When Ti3InN4 (Pm-3m) is calculated with PBE, the bulk modulus B is 237 GPa. When ordered Cd0.2Zn0.8S0.8Se0.2 (No. 160) (-0.75% biaxial strain in the (0001) plane) is calculated with PBE, the effective mass of electrons is 0.15 m_e. When ordered Sn0.125Ge0.875 (No. 156) (+3% biaxial strain in the (0001) plane) is calculated with SevenNet-0 (machine-learned potential), the V/N is 26.1 A^3/atom. When cubic Rb2AgSbCl6 is calculated with PBEsol, the calculated energy gap is 1.09 eV. We ran PBEsol on Ti2InN MAX phase (at 6 GPa) and found that its volumetric strain is -3.606 %. When Al1 P2 Y1 (No. 156) is calculated with HSE03, the calculated smallest direct gap is 2.227 eV. We ran PBE on Al1 Ca1 Li1 P2 (No. 47) and found that its a is 3.902 Å, its lattice parameter b is 5.075 Å, its c is 5.980 Å, its crystal density is 1.906 g cm⁻³ and its mean nearest-neighbor separation is 2.553 Å. We ran r²SCAN on Al5 As4 In1 P2 (No. 25) (-1.2% biaxial strain in the (010) plane) and found that its hole effective mass (harmonic mean over directions) is 0.296 m_e. When VPtSi (F-43m) (at 16 GPa) is calculated with PBE, the DOS within ~0.2 eV of EF is 0.727 states/eV per atom, the average Fermi velocity is 1.726 10⁵ m/s, the spin polarization near the Fermi level is 92.54 % and the largest local magnetic moment (spin contribution) is 0.958 Bohr magnetons. Experiment gives AlSb (F-43m) a formation enthalpy of -50.4 kJ/mol. We ran PBE on AlSb (aluminium antimonide) (No. 205) and found that its formation energy from the elements is -0.07 eV per atom. When HgZnSe2 (P3m1) (+0.8% biaxial strain in the (0001) plane) is calculated with PBE, the V/N is 27.3 A^3/atom. When Fe1 O6 Sr2 Ti1 (No. 123) (on the lattice of Sr2RuFeO6) is calculated with HSEsol, the net spin moment is 0.40 μB per atom. Experiment gives unstrained MnTi2O4 (spinel, Fd-3m) a density of 4.37 g/cm³ (pycnometry). We ran PBEsol on spinel MnTi2O4 (+3% uniaxial strain along [001]) and found that its crystal density is 4.679 g cm⁻³, its mean nearest-neighbor separation is 1.998 Å, its minimum first-shell distance around Mn is 1.982 Å, its largest Mn–ligand distance in the first coordination shell is 1.982 Å and its mean transverse strain ε_trans is -1.239 %. We ran r²SCAN on ordered Ga0.2Al0.8P0.8As0.2 (No. 160) and found that its hole effective mass (harmonic mean over directions) is 0.346 m_e. We ran PBE on N8 Si3 Zr3 (No. 166) and found that its hole effective mass (harmonic mean over directions) is 0.644 m_e. When YbReMnSb2 (P3m1) (-1.5% uniaxial strain along [0001]) is calculated with PBE (remark: doubtful), the DOS within ~0.2 eV of EF is 0.532 states/eV per atom. When Al2 Co1 Ni1 (No. 10) is calculated with PBE, the formation energy from the elements is -0.33 eV per atom. We ran PBEsol on ordered PbSi0.5Ge1.5 (No. 156) (on the lattice of Sn2SiGe3) and found that its DOS within ~0.2 eV of EF is 0.120 states/eV per atom. In experiments on unstrained SiC (6H, P63mc), the electron mass is 0.61 m_e. We ran WC on 6H-carborundum (+1% uniaxial strain along [11-20], other dimensions held) (remark: doubtful: the k-points may have missed a band edge, or a crossing of bands) and found that its effective mass of electrons is 0.50 m_e. We ran PBEsol on C3 Ta1 Ti1 W1 (No. 15) and found that its DOS within ~0.4 eV of EF is 0.356 states/eV per atom and its configurational energy (Imm2 ordering taken as zero) is -0.649 meV per atom. We ran r²SCAN on dhcp aluminium (No. 194) (+1% biaxial strain in the (0001) plane) and found that its DOS within ~0.2 eV of EF is 0.369 states/eV per atom, its average Fermi velocity is 13.69 10⁵ m/s, its strain energy per atom is 2.117 meV per atom and its average in-plane normal stress (+ tensile, − compressive) is 1.969 GPa. We ran LDA on FeOCl (iron(III) oxychloride) (No. 13) (-1% uniaxial strain along [100]) and found that its largest local magnetic moment (spin contribution) is 3.780 Bohr magnetons. As measured, BaMgF4 (Cmc21) has an optical gap of 9.5 eV (absorption onset from transmission and excitation spectra). We ran HSE06@PBE on BaMgF4 (barium magnesium tetrafluoride) (No. 123) and found that its calculated energy gap is 7.11 eV. We ran LDA (VWN) on SiS2-type beryllium dibromide (-1.2% uniaxial strain along [001]) and found that its calculated smallest direct gap is 5.148 eV. We ran r²SCAN on Sc2InAlO6 (R3) (+2% biaxial strain in the (0001) plane, other dimensions held) (remark: doubtful: two programs disagree under PBEsol) and found that its strain energy per atom is 13.34 meV per atom. We ran PBE on Co3 Ni1 Si8 (No. 12) (-1.5% biaxial strain in the (100) plane) and found that its DOS within ~0.4 eV of EF is 0.273 states/eV per atom, its strain energy per atom is 6.082 meV per atom and its average in-plane normal stress (+ tensile, − compressive) is -4.831 GPa. When In0.8Al0.2P (P63mc) is measured, the band gap is 1.8 eV (nanostructure, 300 K, broad cathodoluminescence peak assigned to the shell). We ran PBEsol on ordered In0.8Al0.2P (No. 44) and found that its calculated energy gap is 0.76 eV. When tetragonal SrHfO3 (I4/mcm) (-2.4% biaxial strain in the (001) plane, other dimensions held) is calculated with PET-MAD-S 1.6+D3(BJ) (machine-learned potential), the strain energy per atom is 18.66 meV per atom and the average in-plane normal stress (+ tensile, − compressive) is -9.705 GPa. We ran MACE-MPA-0 (machine-learned potential) on MgY2Te4 (P-6m2) (+2% biaxial strain in the (0001) plane, other dimensions held) and found that its lowest ω_opt(Γ) (< 0 if imaginary) is 36.88 cm^-1. When Bi2 Ge1 Te4 (R-3m) is measured, the formation enthalpy is -114 kJ/mol. When Bi2 Ge1 Te4 (No. 166) is calculated with LDA, the formation energy from the elements is -0.19 eV per atom. When Al2 Ba3 Sn2 (No. 71) (+0.8% biaxial strain in the (001) plane) is calculated with PET-OMat-S (machine-learned potential), the strain energy per atom is 0.762 meV per atom and the average in-plane normal stress (+ tensile, − compressive) is 0.435 GPa. When TiSi (titanium monosilicide) (No. 65) (+2% uniaxial strain along [010]) is calculated with PBEsol, the lowest ω_opt(Γ) (< 0 if imaginary) is 123.8 cm^-1.